tetragonal ordered Zn2Ge0.5Si0.5O4 in I-4 by SevenNet-0 (machine-learned potential) => lowest ω_opt(Γ) (< 0 if imaginary) 93.85 cm^-1
PbZn4Se5 in I4/mmm by PET-OMat-S (machine-learned potential) => formation energy -0.35 eV per atom
SnSi2C3 in P3m1 by PET-OMat-S (machine-learned potential) (remark: without LO-TO splitting) => highest phonon wavenumber at q = 0 (without LO–TO splitting) 835 cm^-1
rhombohedral Al1 Ni2 Sb1 Ti2 in R3m, (0001) in-plane biaxial strain of -1.6% by PET-OMat-S (machine-learned potential) => volume 16.2 A^3/atom
monoclinic sodium hydroxide in P21/m by PBEsol => volume 10.4 A^3/atom; vs experiment: volume 10.98 Å³/atom (diffraction)
L12 TiZn3 by WC => density of states within about 0.2 eV of the Fermi energy 0.766 states/eV per atom, mean Fermi velocity ⟨v_F⟩ 3.658 10⁵ m/s
HfSSe in P63mc, on the lattice of MoSSe by PBE+D3(BJ) => density of states within about 0.2 eV of the Fermi energy 0.591 states/eV per atom
rhombohedral barium titanate in R3m by rigid-ion Morse (force field) (remark: doubtful) => volume 12.8 A^3/atom; vs experiment: volume 12.83 Å³/atom (diffraction)